Fe2CoMn3 [P2/m] by HSE06 (remark: not the ground state; doubtful) => cell volume per atom 9.9 Å³/atom
Au2 Cd1 S1 Se1 Sn1 Te2 [No. 8] by PET-MAD-S 1.6 (machine-learned potential) => cell volume per atom 29.1 Å³/atom
α-WP$_{2}$, under uniaxial strain of +3% in the [100] direction by PET-MAD-S 1.6 (machine-learned potential) => cell volume per atom 14.9 Å³/atom; vs expt.: unstrained WP2 (C2/m): volume 14.60 Å³/atom (diffraction)
Sn$_{3}$Si$_{7}$ (tin silicide) [No. 119], at p = 1.5 GPa by HISS => cell volume per atom 23.2 Å³/atom
HfIrCuAl intermetallic [No. 44] by r²SCAN => cell volume per atom 15.3 Å³/atom
Zn8SnGe3O16 [Cm] by HSE06 => cell volume per atom 10.9 Å³/atom
NaO (sodium oxide) [No. 187] by SCAN => cell volume per atom 12.2 Å³/atom; vs expt.: NaO (P-62m): volume 12.48 Å³/atom (diffraction)
Br1 Cs2 I1 Li2 O1 [No. 107] by r²SCAN => cell volume per atom 29.2 Å³/atom
Sr$_{4}$CdHgAs$_{4}$ (strontium cadmium mercury arsenide) [No. 8] by GGA-PBEsol => cell volume per atom 27.9 Å³/atom
α-cristobalite SiO2 [P41212] by PBEsol+D3 => cell volume per atom 12.1 Å³/atom; vs expt.: volume 14.36 Å³/atom (301 K, diffraction)
Pt1 S1 Se3 Zr1 [No. 156], ε$_{biax}$ = +1.5% in the (0001) plane by HSE06+D3(BJ) => cell volume per atom 21.7 Å³/atom
Ru$_{3}$Rh intermetallic [No. 25] by r²SCAN => cell volume per atom 13.5 Å³/atom
BaSrAg2Zn2 [P-3m1] by r²SCAN => cell volume per atom 27.5 Å³/atom
Hg5 Se4 Te1 [No. 160], under uniaxial strain of +1.2% in the [0001] direction by r²SCAN => cell volume per atom 30.8 Å³/atom
Zn2Cu3Ge [R-3m] by GGA-PBEsol => cell volume per atom 13.3 Å³/atom
RhPb$_{2}$ intermetallic [No. 225] by GGA-PBEsol => cell volume per atom 23.6 Å³/atom; vs expt.: RhPb2 (I4/mcm): volume 21.64 Å³/atom (diffraction)
HfAu$_{2}$ intermetallic [No. 139] by SCAN+rVV10 => cell volume per atom 17.7 Å³/atom
Ge1 In2 S4 Sn1 [No. 10] by MACE-MPA-0 (machine-learned potential) => cell volume per atom 23.0 Å³/atom
Sc3Ir2Ag [P4/mmm] by HSE06 => cell volume per atom 17.8 Å³/atom
C49 TiSi2 [Cmcm] by LDA => cell volume per atom 13.7 Å³/atom; vs expt.: TiSi2 (Fddd): volume 14.14 Å³/atom (diffraction)
MgPb$_{2}$Fe$_{2}$S$_{5}$ (magnesium lead iron sulfide) [No. 160] by GGA-PBEsol => cell volume per atom 19.0 Å³/atom
S1 Se1 Sn4 Te2 [No. 160] by r²SCAN => cell volume per atom 29.5 Å³/atom
Al2 B1 N3 [No. 9] by r²SCAN => cell volume per atom 8.8 Å³/atom
C3 Ge1 Si4 [No. 121], at p = 5 GPa by HSE06 => cell volume per atom 12.1 Å³/atom
ZnV$_{2}$Te$_{4}$ (zinc vanadium telluride) [No. 12] by HSE12 => cell volume per atom 24.8 Å³/atom
cubic Cu$_{3}$N, under uniaxial strain of +1.5% in the [111] direction by OFR2 => cell volume per atom 13.5 Å³/atom; vs expt.: unstrained Cu3N (Pm-3m): volume 13.87 Å³/atom (diffraction)
CoRhPt4Al6 [I4/mmm] by r²SCAN => cell volume per atom 13.8 Å³/atom
Al3 As1 P1 Sb1 [No. 44] by r²SCAN => cell volume per atom 24.1 Å³/atom
Y2AuO2 [I4/mmm] by r²SCAN => cell volume per atom 17.8 Å³/atom
Ag2Hf2NbPO10 [C2] by r²SCAN => cell volume per atom 14.2 Å³/atom
TiNb2TaC4 [Pmmm] by r²SCAN-L => cell volume per atom 11.0 Å³/atom
MoW$_{3}$ intermetallic [No. 123] by SOGGA => cell volume per atom 15.5 Å³/atom